Computed values

## Cr-Cu compound CrCu2 (Pnma)
DFT-PBEsol results
remark: not the ground state; doubtful
density: 8.727 g/cm³
mean distance to the nearest neighbour: 2.401 Å
lattice constant a: 4.220 Å
lattice constant b: 4.191 Å
lattice constant c: 7.707 Å
mean distance from the Cu site to its 12 nearest neighbours: 2.527 Å

## Ag-Pt compound Ag5Pt2 (I4/mmm)
DFT-r2SCAN results
density: 13.31 g/cm³
mean distance to the nearest neighbour: 2.818 Å
lattice constant a: 2.830 Å
lattice constant c: 28.96 Å
mean distance from the Pt site to its 13 nearest neighbours: 2.913 Å

## NiCN2 (nickel carbodiimide) (P63/mmc)
DFT-r2SCAN results
remark: not the ground state; doubtful
density: 4.442 g/cm³
mean distance to the nearest neighbour: 1.440 Å
lattice constant a: 3.051 Å
lattice constant c: 9.157 Å
mean distance from the Ni site to its 6 nearest neighbours: 2.052 Å
lab value: a = 3.153, c = 9.272 Å (293 K, diffraction)

## Ni8Bi2P (nickel bismuth phosphide) (Immm)
DFT-r2SCAN results
density: 10.36 g/cm³
mean distance to the nearest neighbour: 2.351 Å
lattice constant a: 3.895 Å
lattice constant b: 6.564 Å
lattice constant c: 11.52 Å
mean distance from the Bi site to its 9 nearest neighbours: 2.700 Å

## Sc-Pt-Ga compound Sc2Pt9Ga (P4/mmm)
DFT-r2SCAN results
density: 17.14 g/cm³
mean distance to the nearest neighbour: 2.780 Å
lattice constant a: 3.958 Å
lattice constant c: 11.85 Å
mean distance from the Pt site to its 12 nearest neighbours: 2.797 Å

## UGeSe (I4/mmm)
DFT-PBEsol results
density: 10.58 g/cm³
mean distance to the nearest neighbour: 2.817 Å
lattice constant a: 3.902 Å
lattice constant c: 16.06 Å
mean distance from the Se site to its 5 nearest neighbours: 2.858 Å
lab value: a = 3.932, c = 16.966 Å (X-ray powder diffraction); UGeSe (phase not stated): density 9.86 g/cm³ (tetragonal, calculated from lattice parameters)

## Mn-Co-Ni compound MnCo2Ni (I-4m2)
DFT-PBEsol results
density: 9.331 g/cm³
mean distance to the nearest neighbour: 2.438 Å
lattice constant a: 3.448 Å
lattice constant c: 6.932 Å
mean distance from the Mn site to its 12 nearest neighbours: 2.442 Å

## SrRu2Se6 (strontium ruthenium selenide) (P-31m)
DFT-r2SCAN results
density: 6.169 g/cm³
mean distance to the nearest neighbour: 2.560 Å
lattice constant a: 6.913 Å
lattice constant c: 4.966 Å
mean distance from the Se site to its 2 nearest neighbours: 2.508 Å

## W-Mn compound W5Mn (Cmmm)
DFT-PBEsol results
density: 18.00 g/cm³
mean distance to the nearest neighbour: 2.655 Å
lattice constant a: 4.388 Å
lattice constant b: 13.09 Å
lattice constant c: 3.127 Å
mean distance from the Mn site to its 8 nearest neighbours: 2.670 Å

## Ru2PdSi2 (ruthenium palladium silicide) (P4/mbm)
DFT-r2SCAN results
density: 9.092 g/cm³
mean distance to the nearest neighbour: 2.474 Å
lattice constant a: 6.847 Å
lattice constant c: 2.841 Å
mean distance from the Ru site to its 13 nearest neighbours: 2.710 Å

## NbRb3Se3Te (Cc)
DFT-HSE06 results
density: 3.804 g/cm³
mean distance to the nearest neighbour: 2.826 Å
lattice constant a: 11.87 Å
lattice constant b: 12.26 Å
lattice constant c: 8.631 Å
β of the conventional cell: 97.17 °

## CoNi5Si3 (cobalt nickel silicide) (Amm2)
DFT-r2SCAN results
density: 7.585 g/cm³
mean distance to the nearest neighbour: 2.320 Å
lattice constant a: 2.685 Å
lattice constant b: 11.10 Å
lattice constant c: 6.414 Å
mean distance from the Co site to its 4 nearest neighbours: 2.269 Å

## Ca2NiPdO6 (calcium nickel palladium oxide) (R-3), R-3 configuration, 100% heteroatomic pairs
DFT-HSE06 results
density: 4.796 g/cm³
mean distance to the nearest neighbour: 1.961 Å
lattice constant a: 5.225 Å
lattice constant c: 29.99 Å

## V-Cr-W compound V8CrW (C2/m)
DFT-r2SCAN results
density: 8.037 g/cm³
mean distance to the nearest neighbour: 2.544 Å
lattice constant a: 12.27 Å
lattice constant b: 4.214 Å
lattice constant c: 5.194 Å
β of the conventional cell: 98.06 °

## Cd4LaZn (Pmma)
DFT-PBEsol results
density: 8.120 g/cm³
mean distance to the nearest neighbour: 2.802 Å
lattice constant a: 7.851 Å
lattice constant b: 4.448 Å
lattice constant c: 7.659 Å
mean distance from the Cd site to its first shell of neighbours: 3.142 Å

## CrVO4 (Cmmm)
DFT-r2SCAN results
density: 4.787 g/cm³
mean distance to the nearest neighbour: 1.892 Å
lattice constant a: 6.302 Å
lattice constant b: 6.393 Å
lattice constant c: 2.875 Å
mean distance from the Cr site to its 6 nearest neighbours: 1.932 Å